DFT results

HfSnGe2Si2N8 (P1, No. 1), neutral vacant Ge site (Va_Ge) (site 1 of 2), 28-atom cell | HSE06@PBE | theoretical widest gap near the Fermi level: 1.051 eV | theoretical gap between filled and empty levels: 0.982 eV | net spin moment of the cell: 2 μB | largest spin moment on one atom: 0.226 μB
CoCuAl3 (11-20) (P3m1, No. 156), 4.0 Å film | LDA (remark: doubtful: it includes the strain energy of another functional's geometry) | surface energy: 1.84 J/m²
BaSrTiO4 (100) (I4mm, No. 107), 9.8 Å film | HSE06 | electron affinity: 1.49 eV
calcite-type FeBO3 (R-3c, No. 167), neutral B on the Fe site (B_Fe), 40-atom cell | PW91+U | net spin moment of the cell: 5 μB | largest spin moment on one atom: 4.250 μB
Ga2PAs (110) (Pmc2_1, No. 26), 3.4 Å film | RPBE | ionization energy: 5.28 eV
YScP2O8 (I-4m2, No. 119) | TPSS | hole mass (harmonic mean over directions): 2.716 m_e
SnSi4C5 (I-4m2), In substituting for Sn, 1 in 5 | GFN1-xTB (tight binding) | theoretical widest gap near the Fermi level: 1.800 eV | theoretical gap between filled and empty levels: 0.000 eV
MoTe2 (P2_1/m, No. 11), two-dimensional structure, 2 layers | LDA | work function: 4.69 eV; vs measured: MoTe2 (1T' (monoclinic), P21/m): work function = 4.5 eV (film, UPS)
NiPd3SiGe3 (Pm) | optB86b-vdW | density of states within about 0.4 eV of the Fermi level: 0.293 states/eV per atom
orthorhombic perovskite NaZnF3 (001), 5.4 Å film | CHGNet 0.3.0+D3(BJ) (machine-learned potential) | surface energy: 0.60 J/m²
Pt2SSe3 (P3m1, No. 156), neutral vacant Se site (Va_Se) (site 1 of 3), 24-atom cell | TPSS | density of states within about 0.4 eV of the Fermi level: 0.299 states/eV per atom
KAgO2 (Cmcm), Sr substituting for K, 25% Sr | HSE06 (remark: doubtful) | theoretical widest gap near the Fermi level: 1.220 eV
FeTeO4F (C2/c, No. 15) | PBE0 (remark: not the ground state) | magnetic moment: 0.71 μB per atom
PdPtSe2S2 (P-1, No. 2) | TPSS (remark: doubtful: it includes the strain energy of another functional's geometry) | energy of mixing from PdSeS and PtSeS in the P21/c structure: 0.353 meV/atom
YAl2N3 (Cmc2_1, No. 36) | HSE06@PBE | theoretical band gap: 3.61 eV
Li3TlTe3 (Pm-3m), neutral Tl vacancy, 28-atom cell | PW91 | density of states within about 0.4 eV of the Fermi level: 0.479 states/eV per atom
Al2TeSe, Pb dopant on an Al site (Pb_Al) (next to 1 Al and 3 Te) in a sheet, 1 in 18 | HSEsol (remark: doubtful) | ionization energy: 4.43 eV
SrAg2Sn2 (I4/mmm) | LDA | volume: 23.9 Å³ per atom; vs measured: volume = 25.58 Å³/atom (diffraction)
GeSi2C2Sn (010) (Cm, No. 8), 5.2 Å film | PET-OMAD-S (machine-learned potential) | surface energy: 1.46 J/m²
BiNbC2 (R3m), sheet, 1 layer | PBE (remark: doubtful) | ionization energy: 5.76 eV
NiBi2 (001) (C2/m, No. 12), 21.8 Å film | PBE | density of states within about 0.2 eV of the Fermi level: 0.523 states/eV per atom
Hf2V2CN3 (010) (C2/m, No. 12), 4.6 Å film | PBEsol | surface energy: 2.89 J/m²
SrCu2Sb2 (P4/nmm, No. 129) | PBEsol | density of states within about 0.4 eV of the Fermi level: 0.271 states/eV per atom
Ta2O5, film with its surfaces parallel to the (010) planes, about 13 Å thick, with Se for the outermost O | PBE | work function: 4.33 eV